DFT results

We ran r²SCAN+U on CuU3O10 (P-1) and found that its atomic volume is 15 A^3/atom.
Experiment gives BaGa2Sb2 (Pnma) a volume of 29.04 Å³/atom (293 K, diffraction). When BaGa₂Sb₂ (Pnma, #62) is calculated with r²SCAN+rVV10, the atomic volume is 29 A^3/atom.
When Tl₂Cu(SeO₃)₂ (C2/m, #12) is calculated with r²SCAN+rVV10, the atomic volume is 17 A^3/atom.
We ran r2SCAN on Co₄AlGe₃ (R3, #146) and found that its atomic volume is 12 A^3/atom.
We ran r2SCAN on PdPt14Ge (Cmmm) and found that its atomic volume is 15 A^3/atom.
We ran r2SCAN on CuNi₂SeS₂ (Cmc2₁, #36) and found that its atomic volume is 18 A^3/atom.
We ran r²SCAN+U on MnZrNbO₆ (P4₂nm, #102) and found that its atomic volume is 12 A^3/atom.
We ran r2SCAN on SrMg8Ag4 (I4/mmm) and found that its atomic volume is 22 A^3/atom.
We ran r2SCAN on Y₂PdGe₆ (Amm2, #38) and found that its atomic volume is 20 A^3/atom.
We ran r2SCAN on Sc₄SiSb (C2/c, #15) and found that its atomic volume is 22 A^3/atom.
When Sr2Ag2Sn (C2/c) is calculated with r2SCAN, the atomic volume is 28 A^3/atom.
When Fe₂TaIn (Fm3̄m, #225) is calculated with r2SCAN, the atomic volume is 15 A^3/atom.
As measured, LaGe (Cmcm) has a volume of 26.46 Å³/atom (diffraction). When LaGe (Cmcm, #63) is calculated with r2SCAN, the atomic volume is 27 A^3/atom.
We ran r2SCAN on Cu₃Si (Pmm2, #25) and found that its atomic volume is 12 A^3/atom.
When Sc₂RuPt (P4/mmm, #123) is calculated with r2SCAN, the atomic volume is 17 A^3/atom.
We ran r2SCAN on PrCo₂Ga₈ (Pbam, #55) and found that its atomic volume is 16 A^3/atom.